Ba2RuZnO6 (space group No. 225), -1% uniaxial strain along [111] by PBEsol+DMFT (remark: not the ground state) -> largest long-lived d-shell local moment in the paramagnetic state 1.418 μB, largest equal-time local magnetic moment of any d shell 2.094 μB, quasi-particle mass in units of the bare band mass 2.168
SnTe (space group No. 194) by DFT-PBEsol -> density of states within about 0.4 eV of the Fermi energy 0.240 states/eV per atom, highest Gamma-point phonon wavenumber of the calculated cell 134.1 cm^-1
InGaNAs (space group No. 160), -3% biaxial strain in the (0001) plane by DFT-r2SCAN -> length of lattice vector a 3.626 Å, c-axis lattice parameter 38.45 Å, mass per unit volume 6.222 g/cc, average nearest-neighbor distance 2.176 Å, shortest bond length from In to its first coordination sphere 2.147 Å, distance from In to its farthest first-shell neighbor 2.192 Å
ZrSe3 (space group No. 11), +3% biaxial strain in the (001) plane by GFN1-xTB (tight binding) -> mean atomic volume 22.8 Å3/atom [measured: unstrained ZrSe3 (P21/m): volume = 23.89 Å³/atom (diffraction)]
CeIrSi3 (space group I4mm) by DFT-PBEsol (remark: without LO-TO splitting) -> maximum zone-center phonon frequency (no LO-TO splitting) 413 cm^-1
ordered Sn0.1Si0.7Ge0.2 (space group No. 8) by DFT-PBEsol -> GH 53.51 GPa, E_VRH 131.5 GPa, highest Gamma-point phonon wavenumber of the calculated cell 484.1 cm^-1, SnGe9–SnSi9 mixing energy (Imm2 endmembers as reference) 10.09 meV per atom, isotropic Poisson ratio (VRH) 0.229, Vickers hardness HV from an empirical formula 8.079 GPa
Na2YBiO4 (space group P2/m), at 2.5 GPa by DFT-PBEsol -> calculated bandgap energy 2.19 eV
MnPd5 (space group Cmmm) by HSE03 -> calculated bandgap energy 0.00 eV